DFT results

Q: What does r2SCAN meta-GGA give for ε-bismuth oxide?
A: The atomic volume is 17.9 Å³/atom.
In experiments on it, the volume is 17.62 Å³/atom (293 K, diffraction).

Q: What does r2SCAN meta-GGA give for hcp nickel (at p = 4.5 GPa)?
A: The atomic volume is 10.4 Å³/atom.
When Ni (Fm-3m) at ambient pressure is measured, the volume is 10.94 Å³/atom (diffraction).

Q: What does MACE-MPA-0 (machine-learned potential) give for Zr4Ti3N7 (#12) (-1% equibiaxial strain in (001))?
A: The atomic volume is 11.0 Å³/atom.

Task: estimate the WC result for wurtzite gallium phosphide (#186).
Answer: atomic volume 20.6 Å³/atom
As measured, GaP (F-43m) has a volume of 20.24 Å³/atom (diffraction).

Task: estimate the GFN1-xTB (tight binding) result for Mo3WS8 (#44) (remark: doubtful: it relaxed to a cell whose proportions differ from the given one's by over 8%).
Answer: atomic volume 17.6 Å³/atom

Q: What does GGA-PBE give for Co2Ag2Al3 (#8) (uniaxial strain ε = +1% along [001])?
A: The atomic volume is 14.8 Å³/atom.

Q: What does PET-MAD-S 1.6 (machine-learned potential) give for MgIrAs2 (#160) (at p = 6 GPa)?
A: The atomic volume is 21.8 Å³/atom.

Q: What does MACE-MPA-0 (machine-learned potential) give for Hf2Ti3CN4 (#160) (-3% equibiaxial strain in (0001))?
A: The atomic volume is 10.2 Å³/atom.

Q: What does optB88-vdW give for WZr3Te8 (#44)?
A: The atomic volume is 30.8 Å³/atom.

Task: estimate the r2SCAN meta-GGA result for Sn4Ge3 (#12).
Answer: atomic volume 25.3 Å³/atom

Task: estimate the DFT-LDA result for Sn3Ge (C2/m).
Answer: atomic volume 24.1 Å³/atom

Q: What does SevenNet-l3i5 (machine-learned potential) give for KZn13 (#226)?
A: The atomic volume is 17.0 Å³/atom.
In experiments on it, the volume is 16.94 Å³/atom (diffraction).

Task: estimate the rev-vdW-DF2 result for YbGePCl (#160) (+0.8% equibiaxial strain in (0001)).
Answer: atomic volume 24.0 Å³/atom

Task: estimate the GGA-PBE result for tetragonal lanthanum oxychloride (+1.5% equibiaxial strain in (001)).
Answer: atomic volume 20.1 Å³/atom
As measured, unstrained LaOCl (P4/nmm) has a volume of 19.47 Å³/atom (293 K, diffraction).

Q: What does rigid-ion Morse (force field) give for Ruddlesden-Popper Sr2TiO4 (I4/mmm) (-2% biaxial strain in the (110) plane)?
A: The atomic volume is 13.5 Å³/atom.
Experiment gives unstrained Sr2TiO4 (I4/mmm) a volume of 13.58 Å³/atom (diffraction).

Task: estimate the BLYP result for GaC (P63/mmc).
Answer: atomic volume 13.7 Å³/atom

Task: estimate the GFN1-xTB (tight binding) result for titanium dioxide-II (#60) (+1% equibiaxial strain in (010)).
Answer: atomic volume 9.3 Å³/atom
When unstrained TiO2 (P42/mnm) is measured, the volume is 10.39 Å³/atom (300 K, diffraction).

Q: What does MACE-MPA-0 (machine-learned potential) give for SnSi6C7 (#160) (+2% equibiaxial strain in (11-20))?
A: The atomic volume is 11.7 Å³/atom.

Q: What does GGA-PBEsol give for ScCu2InO4 (#164) (-1% equibiaxial strain in (0001))?
A: The atomic volume is 12.9 Å³/atom.

Q: What does GGA-PBEsol give for LiAlHf2O6 (#25)?
A: The atomic volume is 12.5 Å³/atom.

Task: estimate the MACE-MPA-0 (machine-learned potential) result for TaWC2 (#12).
Answer: atomic volume 10.9 Å³/atom

Task: estimate the GGA-PBEsol result for TaRu2IrO8 (#44) (at p = 10 GPa).
Answer: atomic volume 10.4 Å³/atom

Task: estimate the SevenNet-0+D3(BJ) (machine-learned potential) result for La2GaAlO6 (#148).
Answer: atomic volume 11.4 Å³/atom

Task: estimate the GGA-PBE result for MgZn2O3 (#156) (P3m1 atomic arrangement with 17% mixed pairs).
Answer: atomic volume 12.3 Å³/atom

Task: estimate the GGA-PBE result for RuNiSi2 (#123).
Answer: atomic volume 12.0 Å³/atom

Q: What does GGA-PBEsol give for Sr2ZrTiO6 (#225) (uniaxial strain ε = +1% along [111])?
A: The atomic volume is 12.9 Å³/atom.

Task: estimate the PET-MAD-S 1.6 (machine-learned potential) result for MgZn3S4 (#38).
Answer: atomic volume 20.3 Å³/atom

Q: What does GGA-PBE give for Au4MnO4 (#121) (uniaxial strain ε = +1.5% along [001])?
A: The atomic volume is 16.4 Å³/atom.

Task: estimate the PET-MAD-S 1.6 (machine-learned potential) result for Sn2Ge2SSe3 (#166) (+1.6% equibiaxial strain in (0001)).
Answer: atomic volume 24.5 Å³/atom

Task: estimate the optB88-vdW result for LiCuFBr (#156) (remark: doubtful: it relaxed to a cell whose proportions differ from the given one's by over 8%).
Answer: atomic volume 18.1 Å³/atom

Q: What does MACE-MPA-0 (machine-learned potential) give for WTaO4 (I-4m2) (at 12 GPa, started as I-4m2)?
A: The atomic volume is 11.8 Å³/atom.

Task: estimate the MACE-MPA-0 (machine-learned potential) result for AgAuO2 (#164).
Answer: atomic volume 13.8 Å³/atom